compound; space group; case; theory; computed electronic band gap [eV]; experiment
ordered PtSSe0.5Te0.5; P3m1, #156; 2D sheet, 1 layer; PBE+D3(BJ); 0.34; -
Ti3Co; Pm-3m, #221; -; RPBE; 0.00; Ti3Co (phase not stated): band gap = 0 eV (a metal, no gap)
Pb3HgSeTe3; Amm2, #38; -; HSE06; 0.47; -
perovskite CdSnO3; -; -; HSE06@PBE; 2.15; band gap = 3.0 eV (powder)